Calculated properties

Experimentally, GaO(OH) (Pnma) has a band gap of 4.9 eV (nanostructure, UV-vis absorption). Experimentally, GaO(OH) (α, Pnma) has an optical gap of 5.27 eV (direct allowed transition, sol-gel dip-coated film on quartz, UV-VIS absorption). According to HSE, alpha-gallium oxyhydroxide has a theoretical direct band gap of 5.56 eV and a theoretical Eg (with SOC) of 5.56 eV.

According to HSE, CsGe4BSe10 (space group I-4) has a theoretical direct band gap of 2.94 eV and a theoretical Eg (with SOC) of 2.71 eV.

At the PBE0 level, CaLuHfO3N (space group Pnma) shows a theoretical direct band gap of 4.53 eV, a theoretical Eg (with SOC) of 4.46 eV, a density of 8.68 g cm⁻³ and a decomposition energy (negative if stable) of 18 meV/atom.

According to HSE, CsBiHf2S6 (space group C2/m) has a theoretical direct band gap of 2.02 eV.